Ga7AlP3As5 [Cm, no. 8], uniaxial ε_[001] = +3%, ε_⊥ = 0 | PBE | mean nearest-neighbor separation: 2.442 Å | shortest As–X distance (X in the first shell): 2.481 Å | longest center-to-vertex distance in the As coordination polyhedron: 2.539 Å
CdV2Se4 [Fd-3m, no. 227], with the lattice vectors of CdCr2Se4 | WC | density of electronic states g(E) within roughly 0.4 eV on either side of the Fermi level: 0.822 states/eV per atom | spin polarization P close to the Fermi level: 98.82 % | maximum atom-resolved spin moment: 2.128 μB
Mg2SnSiN4 [I-4, no. 82], -1.5% (100) biaxial strain | LDA (remark: doubtful) | hole effective mass (harmonic mean over directions): 0.999 m_0
LaPd2Ge2 [I4/mmm, no. 139], -1.5% [001] uniaxial strain | PBEsol | density of electronic states g(E) within roughly 0.2 eV on either side of the Fermi level: 0.533 states/eV per atom | elastic strain energy: 1.474 meV atom⁻¹ | uniaxial stress (tension positive): -1.535 GPa
tetragonal KNbO3 | PBE | atomic volume: 13.7 Å³/atom; vs measured: volume = 12.98 Å³/atom (diffraction)
AlB7N8 [Pmm2, no. 25] | PBE+D3(BJ) (remark: doubtful) | hole effective mass (harmonic mean over directions): 1.121 m_0
1T-HfSe2 [P-3m1], -0.8% uniaxial strain along [11-20] | PBE+D3(BJ) | length of lattice vector a: 3.710 Å | lattice constant c: 6.088 Å | crystallographic density D_x: 7.735 g/cc | mean nearest-neighbor separation: 2.662 Å | shortest Hf–X distance (X in the first shell): 2.662 Å | longest center-to-vertex distance in the Hf coordination polyhedron: 2.668 Å; vs measured: unstrained HfSe2 (P-3m1): density = 7.46 g/cm³; unstrained HfSe2 (hexagonal, P-3m1): a = 3.75 Å
LiSbO2 [R-3m] | PBE (remark: doubtful) | orientationally averaged electronic relative permittivity ε_r,∞: 6.645
AgPdAl2 [Fm-3m, no. 225], with the lattice vectors of LiPdAl2 | PBE | minimum optical phonon frequency ω_min at the Γ point (imaginary modes negative): 128.4 cm⁻¹
Si2N2O [Cmc21, no. 36], -3% biaxial strain parallel to (010), zero out-of-plane strain | HSE06 | calculated bandgap energy: 7.18 eV
ordered W0.5Mo0.5S2 [P-6m2, no. 187] | rev-vdW-DF2 | B_0: 59 GPa
Ba2SnGeF8 [P4mm] | rVV10 | hole effective mass (harmonic mean over directions): 3.178 m_0
InGaAlSb3 [Cm] | PBE | atomic volume: 32.1 Å³/atom
Pd3Ni3GeSi2 [P-6, no. 174] | SevenNet-l3i5 (machine-learned potential) | elastic stiffness coefficient c44: 57.98 GPa | Poisson's ratio (Voigt–Reuss–Hill average): 0.388 | longitudinal sound speed in the polycrystalline material: 5.175 km s⁻¹ | polycrystalline transverse sound velocity: 2.217 km s⁻¹ | Debye characteristic temperature from elastic data: 316.4 K
SnAl2HfO6 [P4/mmm, no. 123] | PBE | polycrystalline shear modulus in the Voigt-Reuss-Hill approximation: 116.2 GPa | modulus of elasticity (Hill average): 290.3 GPa | elastic stiffness coefficient c11: 332.2 GPa | elastic stiffness coefficient c12: 146.7 GPa | elastic stiffness coefficient c13: 116.6 GPa
CaF2 [Fm-3m, no. 225], uniaxial ε_[001] = +1%, ε_⊥ = 0 | PBE+D3(BJ) | elastic strain energy: 0.457 meV atom⁻¹ | uniaxial stress (tension positive): 1.570 GPa
LiPbV2F9 [C2/c] | PBE+U | formation energy per atom: -3.10 eV atom⁻¹
MoSn2Se6 [C2/m, no. 12] | r²SCAN+rVV10 | net magnetic moment μ: 0.16 μB/atom
cubic SrTiO3, +3% [111] uniaxial strain | SevenNet-l3i5 (machine-learned potential) | elastic strain energy: 8.192 meV atom⁻¹ | uniaxial stress (tension positive): 7.114 GPa
YSc4InN6 [Cm, no. 8], +2% (100) biaxial strain | r²SCAN | atomic volume: 12.5 Å³/atom
spinel MgAl2S4 | SevenNet-0 (machine-learned potential) | B_0: 78 GPa
BaCaCu2O4 [Amm2, no. 38], external pressure of 2 GPa | WC | atomic volume: 14.1 Å³/atom
Ru5Ni3Ag2 [Cmmm, no. 65] | PET-OMat-S (machine-learned potential) | polycrystalline shear modulus in the Voigt-Reuss-Hill approximation: 77.58 GPa | modulus of elasticity (Hill average): 206.5 GPa | Poisson's ratio (Voigt–Reuss–Hill average): 0.331 | longitudinal sound speed in the polycrystalline material: 5.300 km s⁻¹ | polycrystalline transverse sound velocity: 2.665 km s⁻¹ | Debye characteristic temperature from elastic data: 372.4 K
In3GaO6 [R3] | PBE+D3 (remark: doubtful) | hole effective mass (harmonic mean over directions): 1.702 m_0